First-principles data

Calculations on a Si atom occupying a Ga lattice site (SiGa) in ordered Ga0.25Al0.75Sb (space group Pm) (1 in 4) with r²SCAN yield a calculated largest Eg near the Fermi energy of 0.711 eV and a calculated energy gap between occupied and unoccupied states of 0.000 eV.
With GGA-PBEsol, we obtain for a neutral Mg vacancy (VMg) (site 1 of 3) in Ga2Mg3O6 (space group R3m) (33-atom cell) a calculated largest Eg near the Fermi energy of 2.102 eV and a calculated energy gap between occupied and unoccupied states of 0.000 eV.
Calculations on Zr substituting for Ta (site 2 of 2) in BiTaO4 (space group P-1) (1 in 4) with B1WC yield a calculated largest Eg near the Fermi energy of 2.836 eV and a calculated energy gap between occupied and unoccupied states of 0.000 eV. Experiment gives undoped BiTaO4 (P-1) a band gap of 3.06 eV (powder, UV-vis diffuse reflectance).
Calculations on a Sr atom occupying a Ti lattice site (SrTi) in tetragonal perovskite lead titanate (1 in 8) with SCAN+rVV10 yield a calculated largest Eg near the Fermi energy of 2.356 eV and a calculated energy gap between occupied and unoccupied states of 0.000 eV.
Calculations on Fe substituting for Pt (site 2 of 2) in SnPt4S10 (space group P-1) (1 in 8) with B3LYP yield a calculated largest Eg near the Fermi energy of 1.461 eV, a calculated energy gap between occupied and unoccupied states of 1.461 eV, a total magnetic moment per cell of 2 Bohr magnetons and a largest atomic spin magnetic moment of 2.357 Bohr magnetons.
With r²SCAN, we obtain for Cd2HgSe3 (space group R3) a calculated largest Eg near the Fermi energy of 0.436 eV and a calculated energy gap between occupied and unoccupied states of 0.436 eV.
With HSE, we obtain for InAl5N6 (space group P3m1) a calculated largest Eg near the Fermi energy of 2.641 eV and a calculated energy gap between occupied and unoccupied states of 2.641 eV.
Calculations on Ca2VN3 (space group Cmc21) with M05-2X yield a calculated largest Eg near the Fermi energy of 5.802 eV and a calculated energy gap between occupied and unoccupied states of 5.802 eV.
Calculations on 2H-YCuO2 (space group P63/mmc) with r2SCANh yield a calculated largest Eg near the Fermi energy of 3.720 eV and a calculated energy gap between occupied and unoccupied states of 3.720 eV. Measurements on YCuO2 (phase not stated) find an optical gap of 3.5 eV.
Calculations on Sc2MnS4 (space group I41/amd) with N12-SX (remark: not the ground state) yield a calculated largest Eg near the Fermi energy of 1.563 eV, a calculated energy gap between occupied and unoccupied states of 1.563 eV and a largest atomic spin magnetic moment of 4.274 Bohr magnetons. Experiment gives Sc2MnS4 (cubic spinel, Fd-3m) an ordered moment of 5.27 μB (single crystal, for Mn, 1.38 K, single-crystal neutron diffraction refinement).
With HSE, we obtain for MoO5Zr (space group C2/c) (remark: doubtful: it relaxed to a cell whose proportions differ from the given one's by over 8%) a calculated largest Eg near the Fermi energy of 3.641 eV and a calculated energy gap between occupied and unoccupied states of 3.641 eV.
With DFT-LDA, we obtain for PdAg2F6 (space group P-31m) a calculated largest Eg near the Fermi energy of 0.964 eV and a calculated energy gap between occupied and unoccupied states of 0.964 eV.
Calculations on a Br atom occupying a Cl lattice site (BrCl) in PbFCl-type calcium hydride chloride (1 in 16) with DD-r2SCANH yield a calculated largest Eg near the Fermi energy of 6.374 eV and a calculated energy gap between occupied and unoccupied states of 6.374 eV.
With HSE, we obtain for a N atom occupying an O lattice site (NO) in HfO2 (hafnium oxide) (space group Pbcn) (1 in 16) a calculated largest Eg near the Fermi energy of 2.833 eV, a calculated energy gap between occupied and unoccupied states of 2.763 eV, a total magnetic moment per cell of 1 Bohr magnetons and a largest atomic spin magnetic moment of 0.706 Bohr magnetons. Experimentally, undoped HfO2 (phase not stated) has a band gap of 5.5 eV (approximate).
Calculations on a neutral N vacancy (VN) (next to 3 In and 3 Sc) in AlIn2N4Sc (space group R-3m) (32-atom cell) with r²SCAN yield a calculated largest Eg near the Fermi energy of 1.242 eV and a calculated energy gap between occupied and unoccupied states of 0.155 eV.
Calculations on ordered Si0.5Ge0.4Sn0.1 (space group Cm) with r2SCAN+rVV10 yield a calculated largest Eg near the Fermi energy of 0.426 eV and a calculated energy gap between occupied and unoccupied states of 0.426 eV.
With optPBE-vdW, we obtain for hexagonal lanthanum oxide a calculated largest Eg near the Fermi energy of 3.862 eV and a calculated energy gap between occupied and unoccupied states of 3.862 eV. As measured, La2O3 (P-3m1) has a band gap of 5.4 eV (single crystal, optical absorption edge).
With HSE, we obtain for Zn2CrAl3O8 (space group R-3m) a calculated largest Eg near the Fermi energy of 5.190 eV, a calculated energy gap between occupied and unoccupied states of 5.190 eV and a largest atomic spin magnetic moment of 2.617 Bohr magnetons.
Calculations on N substituting for O (next to 1 H and 1 P) in ferroelectric RbH2PO4 (space group Fdd2) (1 in 16) with DD-r2SCANH (remark: doubtful) yield a calculated largest Eg near the Fermi energy of 7.102 eV.
Calculations on a neutral B vacancy (3-fold site) in CaB2O4 (space group P1) (28-atom cell) with HSE yield a calculated largest Eg near the Fermi energy of 3.611 eV, a calculated energy gap between occupied and unoccupied states of 3.611 eV, a total magnetic moment per cell of 1 Bohr magnetons and a largest atomic spin magnetic moment of 0.732 Bohr magnetons.
With HSE, we obtain for Bi3InS6 (space group Cmc2_1) a calculated largest Eg near the Fermi energy of 2.221 eV and a calculated energy gap between occupied and unoccupied states of 2.221 eV.
With HSE, we obtain for a P atom occupying a N lattice site (PN) (next to 1 Al, 4 Sc and 1 Y) in AlN4Sc2Y (space group Cmmm) (1 in 16) a calculated largest Eg near the Fermi energy of 0.824 eV and a calculated energy gap between occupied and unoccupied states of 0.824 eV.
With DFT-LDA, we obtain for a N atom occupying an O lattice site (NO) (site 4 of 7) in Mg4O7Zn3 (space group Imm2) (14.3% N) a calculated largest Eg near the Fermi energy of 1.508 eV and a calculated energy gap between occupied and unoccupied states of 0.000 eV.
Calculations on an As atom occupying a P lattice site (AsP) in orthorhombic potassium dihydrogen phosphate (1 in 4) with DD-RSH-CAM yield a calculated largest Eg near the Fermi energy of 10.18 eV and a calculated energy gap between occupied and unoccupied states of 10.18 eV. As measured, undoped KH2PO4 (I-42d) has an optical gap of 7.0 eV (approximate one-photon absorption edge).
Calculations on a neutral Te vacancy (VTe) (site 5 of 6) in ordered Hg0.5Zn0.5Te (space group P1) (24-atom cell) with mTASK yield a calculated largest Eg near the Fermi energy of 1.497 eV and a calculated energy gap between occupied and unoccupied states of 1.497 eV.
Calculations on Pb substituting for Sn in SnSi4 (space group Imm2) (1 in 10) with PBEsol0 (remark: doubtful) yield a calculated largest Eg near the Fermi energy of 1.024 eV and a calculated energy gap between occupied and unoccupied states of 1.024 eV.
Calculations on a Ga atom occupying an Al lattice site (GaAl) (site 2 of 2) in Al2InN6Sc3 (space group Pm) (1 in 8) with evGW@r2SCAN yield a calculated largest Eg near the Fermi energy of 2.569 eV and a calculated energy gap between occupied and unoccupied states of 2.569 eV.
With HSE, we obtain for P substituting for O (3-fold site) in Mg2BiAsO6 (space group Cmcm) (4.17% P) (remark: doubtful) a calculated largest Eg near the Fermi energy of 1.957 eV.
Calculations on Cd7MgSe3Te5 (space group Cm) with r²SCAN yield a calculated largest Eg near the Fermi energy of 1.177 eV and a calculated energy gap between occupied and unoccupied states of 1.177 eV.
With HISS, we obtain for AuBr7Cs2 (space group I4/mmm) a calculated largest Eg near the Fermi energy of 2.398 eV and a calculated energy gap between occupied and unoccupied states of 2.398 eV.
With HSE, we obtain for a Pb atom occupying a Sc lattice site (PbSc) in GeO6ScTa (space group P4_2nm) (1 in 4) (remark: doubtful: the run may have ended in a false, metastable or unconverged electronic or spin state) a calculated largest Eg near the Fermi energy of 1.948 eV.
Calculations on LiO (lithium peroxide) (space group C2/m) with HSE yield a calculated largest Eg near the Fermi energy of 5.076 eV and a calculated energy gap between occupied and unoccupied states of 5.076 eV. In experiments on LiO (P63/mmc), the optical gap is 3.0 eV (powder, 295 K, UV/Vis diffuse reflectance).